Calculated properties

According to DFT-LDA, iron thallium nitride (Fe7TlN2) [P4/mmm, tetragonal] has a net magnetic moment μ of 1.2 μ_B/atom.
At the vdW-DF2 level, YZnSn2 intermetallic [P4/nmm, tetragonal] (under uniaxial strain of +3.6% in the [100] direction, other dimensions fixed) shows a D(E) averaged from about 0.2 eV below to about 0.2 eV above E_F of 0.432 states/eV per atom.
At the r2SCAN meta-GGA level, aluminum selenide (Al2Se3) [Pna21, orthorhombic] (ε_[100] = +1.6%, uniaxial) shows a mean atomic volume of 22 A^3/atom. In experiments on unstrained Al2Se3 (Cc), the volume is 24.63 Å³/atom (diffraction).
At the GGA-PBEsol level, AuCu2Sn3 [P63/mmc] shows a D(E) averaged from about 0.4 eV below to about 0.4 eV above E_F of 0.328 states/eV per atom.
At the r2SCAN meta-GGA level, Hf3TiC2S2 [P-3m1] (P-3m1 order with 5% unlike pairs) shows a heat of formation of -1.5 eV/atom.
According to rSCAN, W [Im-3m] (-2.25% uniaxial strain along [111]) has a D(E) averaged from about 0.2 eV below to about 0.2 eV above E_F of 0.442 states/eV per atom and a ⟨v_F⟩ of 8.284 10⁵ m/s.
At the AM05 level, antifluorite rubidium oxide [Fm-3m, cubic] shows an isotropic Poisson ratio (VRH) of 0.339, a longitudinal sound speed in the polycrystalline material of 2.998 km/s, a transverse sound velocity v_t of the polycrystalline aggregate of 1.480 km/s and a Debye temperature derived from elastic moduli of 167.2 K.
According to r2SCAN meta-GGA, Br1 Cl3 Cs2 Cu1 [I4mm, tetragonal] has a mean atomic volume of 31 A^3/atom.
According to r2SCAN meta-GGA, LiCuAg3Zn4 intermetallic [Imm2, orthorhombic] (+0.5% (010) biaxial strain) has a D(E) averaged from about 0.2 eV below to about 0.2 eV above E_F of 0.257 states/eV per atom, a strain energy of 0.376 meV per atom and an avg. in-plane stress (+ = tension) of 0.832 GPa.
According to HSE06 hybrid DFT, MnGeSe4 [C2/m] (spins alternating (001) planes) has a net magnetic moment μ of 0.0 μ_B/atom.
At the HSE06 hybrid DFT level, La2Au6Al intermetallic [P-3m1, trigonal] (ε_[0001] = -0.8%, uniaxial) shows a calculated band gap of 0.0 eV.
At the GGA-PBEsol level, magnesium niobium sulfide (MgNb2S4) [Pnnm, orthorhombic] shows a heat of formation of -1.4 eV/atom.
At the DD-RSH-CAM level, Ag2 Cu1 P1 S4 [Aem2, orthorhombic] shows a calculated band gap of 2.7 eV.
According to DFT-LDA, Al3 As3 B5 P5 [P3m1, trigonal] has a D(E) averaged from about 0.4 eV below to about 0.4 eV above E_F of 0.120 states/eV per atom.
According to GGA-PBEsol, Cd4 S1 Se2 Te1 [Pmm2, orthorhombic] (under 2 GPa pressure) has a length of lattice vector a of 4.282 Å, a unit cell dimension b of 8.584 Å, a lattice parameter c of 6.029 Å, a density of 5.748 g/cm^3 and a mean NN distance of 2.577 Å.
According to GGA-PBEsol, MnFe14Co intermetallic [Cmmm, orthorhombic] has a D(E) averaged from about 0.4 eV below to about 0.4 eV above E_F of 0.987 states/eV per atom, a spin polarization near the Fermi level of 31.28 % and a maximum site-projected spin moment of 2.293 μ_B.